Compound	Space group	System	experimental value	Theory	Remark	Highest-frequency Γ mode without LO–TO splitting [cm^-1]
NaLaSrSSe2	#63	on the lattice of SrLaAgSSe2	-	PBEsol	without LO-TO splitting	314
CsPbBr3	Cmcm	+1.2% biaxial strain in the (010) plane	-	PBEsol	without LO-TO splitting	141
ordered K0.5Na0.5MgGe2O5F	#12	-	-	r2SCAN	without LO-TO splitting	905
yttrium sesquiselenide (Y2Se3)	#12	+3% biaxial strain in the (001) plane	-	r2SCAN	without LO-TO splitting	215
2H-tantalum(IV) sulfide	-	+3% biaxial strain in the (0001) plane, other dimensions held	unstrained TaS2 (2H, P63/mmc): highest zone-centre phonon = 404 cm⁻¹ (single crystal, 300 K, Raman spectroscopy)	rev-vdW-DF2	without LO-TO splitting	390
In3AgLa2	#156	at 1.5 GPa	-	PET-MAD-S 1.6 (machine-learned potential)	without LO-TO splitting	166
CaScAu2Ga2	P-3m1	-	-	PBEsol	without LO-TO splitting	222
TlAu3Sc4	#166	at 3 GPa	-	r2SCAN	without LO-TO splitting	218
Sn3S2Se4	#156	-	-	HSE06+D3(BJ)	without LO-TO splitting	338
TaN	P-62m	-1.6% biaxial strain in the (0001) plane	-	PET-OMat-S (machine-learned potential)	without LO-TO splitting	706
SrN3Br	#11	-	-	r2SCAN+D3(BJ)	without LO-TO splitting	2159
ordered ZnS0.5Se0.5	#115	+2.4% biaxial strain in the (001) plane	-	r2SCAN	without LO-TO splitting	305